Computed values

1. tetragonal intermetallic ScPtAl<sub>5</sub> (P4/mmm), (100) surface: r2SCAN surface energy γ 1.4 J m⁻²
2. rhombohedral ordered Mg<sub>0.25</sub>Zn<sub>0.75</sub>Te<sub>0.0625</sub>S<sub>0.9375</sub> (R3m): r2SCAN volume per atom 21 Å³/atom
3. tetragonal intermetallic TiHg (P4/mmm): revTPSS formation energy from the elements -0.2 eV per atom
4. tetragonal W<sub>2</sub>AlSi<sub>3</sub> (tungsten aluminum silicide) (P4mm): r2SCAN net magnetic moment μ 0.0 μ_B/atom
5. PbDy₄Te₃ (Cmmm), neutral V_Te: r²SCAN+rVV10 (remark: 4f moments left out) change in net magnetic moment per vacancy 0.00 Bohr magnetons
6. Hf2TiSi2 (P4/mbm): r2SCAN maximum local moment m<sub>max</sub> 0.67 Bohr magnetons, μ<sub>0M</sub> 0.00 T, absolute spin polarisation at the Fermi level 0.00 %, energy of the lowest non-ferromagnetic order relative to the ferromagnetic state -30 meV per magnetic atom
7. alumotantite (aluminum orthotantalate): an optimally tuned hybrid (PBE-based) tuned fraction of short-range exact exchange 27.1 %, position variance ⟨r²⟩ − ⟨r⟩² of the tuning Wannier function 1.00 Å²
8. SrZrO3 (R3m): r²SCAN+rVV10 volume per atom 14 Å³/atom; vs expt.: SrZrO3 (Pnma): volume 13.79 Å³/atom (diffraction)
9. tetragonal ScNi<sub>4</sub>H<sub>4</sub> (scandium nickel hydride) (I4/m): r2SCAN formation energy from the elements -0.2 eV per atom
10. tetragonal ThTiO<sub>4</sub> (thorium titanium oxide) (I4<sub>1</sub>/amd): r²SCAN+rVV10 volume per atom 15 Å³/atom
11. orthorhombic CuHgInTe<sub>3</sub> (copper mercury indium telluride) (C222<sub>1</sub>), (100) surface: r²SCAN+rVV10 surface energy γ 0.3 J m⁻²
12. double perovskite SFWO: HSE06 net magnetic moment μ 0.0 μ_B/atom